Simulation summary

- AgGe3Te4 (Pm, no. 6), (10-2) facet: r²SCAN surface energy 0.25 J/m2
- TaNb2Au (Cmmm, no. 65), (001) facet: RPBE adsorption energy of whole H2O in RPBE -0.11 eV
- TlBiO2 (C2/c): rev-vdW-DF2 theoretical band gap 1.28 eV
- BaAg2GeS4 (I222, no. 23): r²SCAN magnetic moment 0.00 μB/atom
- InGaN2 (Pmc21, no. 26): r²SCAN density 6.61 g/cm³, energy above competing phases 33 meV/atom, cohesive energy 4.05 eV/atom
- Zr6AlTe2 (P-62m, no. 189), (10-10) facet: r²SCAN surface energy 1.16 J/m2
- As2Se3 (C2/m): r2SCAN+rVV10 shear modulus 20 GPa, Young's modulus 49 GPa [measured: As2Se3 (amorphous): shear modulus 8 GPa, Young's modulus 17.39 GPa]
- Al3AsTe3 (Cm, no. 8): r2SCAN+rVV10 bulk modulus 44 GPa
- SrMg8Zn4 (I4/mmm, no. 139), (310) facet: r²SCAN work function 3.60 eV
- SrWN3 (C2/m, no. 12), (010) facet: r²SCAN surface energy 1.00 J/m2
- Cu3Au4 (I4/mmm, no. 139): r²SCAN volume 15.0 Å³/atom
- Hg2ZnTe3 (Cc, no. 9): r²SCAN bulk modulus 43 GPa
- CsHgBi (P63/mmc, no. 194), (11-20) facet: RPBE work function 3.33 eV
- ErNiGe (Pnma, no. 62): r²SCAN bulk modulus 119 GPa
- Y3BBr3 (I4132, no. 214), (100) facet: r²SCAN work function 2.68 eV
- C4N4Te (P212121): r2SCAN+rVV10 shear modulus 6 GPa, Young's modulus 16 GPa
- Ni3Sn (Pmmn, no. 59), (100) facet, non-spin-polarized: r²SCAN surface energy 1.58 J/m2
- Ta7NbW4 (Immm, no. 71), (101) facet: r2SCAN+rVV10 surface energy 3.40 J/m2
- Cd2Al2S5 (R3m, no. 160): HSE theoretical least direct gap 2.36 eV
- TiNi2Rh (P4/mmm), (110) surface: r²SCAN surface energy 2.67 J/m2
- RbRuS2 (C2/c, no. 15), (010) facet: r²SCAN ionization potential 3.47 eV
- CaAgGe (P-62m, no. 189): r²SCAN density 5.70 g/cm³, energy above competing phases 83 meV/atom, cohesive energy 3.39 eV/atom, states at Fermi level 0.46 per eV per atom
- palmierite-type Ba3V2O8: HSE theoretical least direct gap 5.57 eV, theoretical band gap with spin-orbit coupling 5.38 eV [measured: band gap 3.57 eV (powder, UV-vis diffuse reflectance)]
- CuMgInTe3 (Cm): a search for surface states (r2SCAN+rVV10) (remark: may differ on a face or cut of like energy) theoretical reach of empty surface states into the gap 0.00 eV, theoretical reach of filled surface states into the gap 0.00 eV, theoretical part of the gap that surface states fill 0.00 eV